First-principles data

Task: estimate the r2SCAN+D3(BJ)+SOC result for Ba5SSe4 (#71) (remark: doubtful: it includes the strain energy of another functional's geometry).
Answer: formation energy -2.43 eV per atom

Task: estimate the HSE06 hybrid DFT result for SrSe4 (#65) (remark: doubtful: it relaxed to a cell whose proportions differ from the given one's by over 8%).
Answer: volume 30.4 Å³ per atom

Q: What does SOGGA give for EuCa2Zn2 (Cmmm)?
A: The volume is 28.3 Å³ per atom.

Q: What does HSE06 hybrid DFT give for MgCdZnSe3 (#44)?
A: The volume is 26.1 Å³ per atom.

Q: What does PET-MAD-S 1.6 (machine-learned potential) give for MgCdS2 (#1)?
A: The formation energy is -1.19 eV per atom.

Task: estimate the BEEF-vdW result for Sr2Sb2O2S3 (#12) (-2.4% biaxial strain in the (001) plane).
Answer: calculated band gap 1.30 eV
As measured, unstrained Sr2Sb2O2S3 (P21/c) has a band gap of 2.44 eV (powder, diffuse reflectance).

Q: What does rVV10 give for AgH4MoNO4 (#82)?
A: The formation energy is -1.01 eV per atom.

Q: What does r2SCAN meta-GGA give for NbCoGa2 (P4/mmm) (-1% uniaxial strain along [100])?
A: The density of states within about 0.2 eV of the Fermi level is 0.398 states/eV per atom, the mean Fermi velocity is 5.000 10⁵ m/s, the spin polarisation near the Fermi level is -1.27 %, the largest spin moment on one atom is 0.796 μB, the energy relative to the unstrained cell is 0.838 meV/atom and the uniaxial stress, positive in tension is -1.958 GPa.

Q: What does PET-OMat-S (machine-learned potential) give for CaZn2P2 (#164)?
A: The mean lattice thermal conductivity at 300 K is 4.987 W/(m K), the lattice thermal conductivity across the c axis at 300 K is 5.475 W/(m K), the lattice thermal conductivity along the c axis at 300 K is 4.010 W/(m K) and the mean lattice thermal conductivity at 300 K with a single isotope of each element is 5.118 W/(m K).
When it is measured, the thermal conductivity is 3.3 W/(m K) (295 K, experimental lattice thermal conductivity).

Task: estimate the HSE06 hybrid DFT result for ScInGa2N4 (#8).
Answer: volume 10.7 Å³ per atom

Q: What does EV93 give for Li2SnS3 (#44)?
A: The hole mass (harmonic mean over directions) is 1.458 m_e.

Task: estimate the DFT (PBEsol) result for MgDyAlPb2 (P3m1) (remark: without LO-TO splitting).
Answer: highest zone-center phonon frequency 225 cm⁻¹